Simulation summary

B1 BaS
functional: PBE
computed smallest direct gap: 2.349 eV
observed: smallest direct gap = 3.94 eV (NaCl structure, 2 K, at X)

ordered Cd0.5Hg0.5S [R3m], +2.4% biaxial strain in the (0001) plane, other dimensions held
functional: HSE06@PBE
computed smallest direct gap: 0.885 eV

SnP2S6, sheet, +2% biaxial strain in its plane
functional: PBE+D3
computed smallest direct gap: 1.405 eV

CsI [Pm-3m], on the lattice of TlI
functional: PBE
computed smallest direct gap: 3.838 eV
observed: unstrained CsI (CsCl type, Pm-3m): band gap = 6.1 eV (mostly low-temperature values)

tetragonal HfO2, at 6 GPa
functional: LDA
computed smallest direct gap: 4.627 eV
observed: HfO2 (phase not stated) at ambient pressure: smallest direct gap = 5.9 eV

ScBiAlInO6 [R3]
functional: PBE
computed smallest direct gap: 3.253 eV

Li2TaNbO6 [R-3]
functional: LAK
computed smallest direct gap: 3.644 eV

cubic perovskite PbSnO3 [Pm-3m]
functional: HSEsol
computed smallest direct gap: 3.681 eV
observed: PbSnO3 (Fd-3m): band gap = 2.8 eV (powder, UV-vis diffuse reflectance)

4H-SiC, started as P63mc
functional: HSE06
computed smallest direct gap: 4.385 eV
observed: SiC (3C, F-43m): smallest direct gap = 6.0 eV (298 K)

CO2 [P42/mnm]
functional: PBE0
computed smallest direct gap: 3.457 eV

AlInGa6P2As6 [Cm], +1.5% shear strain between [100] and [010]
functional: HSE06@PBE
computed smallest direct gap: 1.439 eV

Mo3S5Te, sheet
functional: PBEsol
computed smallest direct gap: 1.677 eV